Calculated properties

Crystal & Symmetry & Case & Functional & Remark & Result & experiment \\
\hline
ordered WS$_{1.75}$Se$_{0.25}$ & P3m1 & pressure: 1 GPa & HSE06@PBE & - & calculated direct band gap 1.944 eV & - \\
bcc Mo & - & - & PBEsol & - & average DOS within approximately ±0.2 eV of the Fermi level 0.599 states/eV per atom; average Fermi velocity 8.184 10⁵ m/s; Hill shear modulus 126.2 GPa; E$_{Hill}$ 329.3 GPa; C$_{11}$ 501.6 GPa; C$_{12}$ 170.8 GPa & shear modulus 116 GPa (bcc), Young's modulus 324 GPa (bcc), C11 460 GPa (bcc, single crystal, 298 K), C12 172.4 GPa (single crystal, 298 K, adiabatic) \\
Pd2SeTe & P-6m2 & -1% biaxial strain in the (0001) plane & PET-MAD-S 1.6 (machine-learned potential) & without LO-TO splitting & highest optical phonon frequency at Γ 154 cm⁻¹ & - \\
Pb4SnS2Te3 & C2/m & +0.5% biaxial strain in the (001) plane & PET-OMat-S (machine-learned potential) & - & strain energy per atom 0.373 meV atom⁻¹; half-trace of the in-plane stress tensor (compression negative) 0.385 GPa & - \\
Cu$_2$InGaO$_4$ & C2/m & - & PBE & - & calculated band gap 0.2 eV & - \\
ordered Hf$_{0.25}$Zr$_{0.75}$S$_2$ & P-4m2 & pressure: 1.5 GPa & PBE & - & calculated direct band gap 0.812 eV & - \\
W & Im-3m & under biaxial strain of -1.5% in the (110) plane & EAM (force field) & - & volume 15 Å3/atom & unstrained W (Im-3m): volume 15.85 Å³/atom (diffraction) \\
Al2O3 & R3m & - & CHGNet 0.3.0 (machine-learned potential) & - & volume 9 Å3/atom & Al2O3 (R-3c): volume 8.53 Å³/atom (diffraction) \\
ScAs & P63/mmc & started as NiAs type & PBEsol & - & crystallographic density D$_x$ 4.866 g/cc; nearest-neighbor distance averaged over all atoms 2.737 angstrom; a 3.800 angstrom; c-axis length 6.542 angstrom; minimum nearest-neighbour distance for Sc 2.737 angstrom & - \\
GeBiInTe$_4$ & I-4m2 & pressure: 8 GPa & PBEsol & - & volume 28 Å3/atom & - \\
zinc-blende ZnSe & F-43m & - & LDA & without LO-TO splitting & highest optical phonon frequency at Γ 217 cm⁻¹ & highest zone-centre phonon 207 cm⁻¹ (zincblende, Raman scattering) \\
In$_2$GaPAs$_2$ & Imm2 & - & r2SCAN & - & volume 26 Å3/atom & - \\